Computed values

GGA-PBEsol run on SrAu4Ag (F-43m) (remark: doubtful) finished: density of states within about 0.2 eV of the Fermi level = 0.387 states/eV per atom
DFT-LDA run on V2SnWS8 (Pmm2, no. 25) (remark: doubtful: it includes the strain energy of another functional's geometry) finished: formation energy = -0.72 eV/atom
r²SCAN run on CsRbGeBr4 (I4mm), +1% biaxial strain in the (110) plane finished: volume = 38.4 Å³/atom
r²SCAN run on cubic Y2O3 (Ia-3) finished: volume = 14.9 Å³/atom [observed: volume = 14.87 Å³/atom (diffraction)]
GGA-PBEsol run on MgBe3H4F4 (C2, no. 5) finished: electron effective mass = 0.81 m_e
PET-OMat-S (machine-learned potential) run on YInSSe (R3m, no. 160) finished: bulk modulus = 27 GPa
GGA-PBEsol run on hexagonal delafossite ScCuO2, sheared by +2.25% between the [0001] and [11-20] axes (remark: doubtful: differences from other cells or methods may come from unequal k-meshes, smearings or other settings) finished: mean lattice thermal conductivity at 300 K = 17.64 W/(m K), lattice thermal conductivity across the c axis at 300 K = 15.55 W/(m K), lattice thermal conductivity along the c axis at 300 K = 21.81 W/(m K), mean lattice thermal conductivity at 300 K with a single isotope of each element = 17.98 W/(m K)
GGA-PBEsol run on AgAsS (Pnma, no. 62) (remark: without LO-TO splitting) finished: highest zone-center phonon = 380 cm-1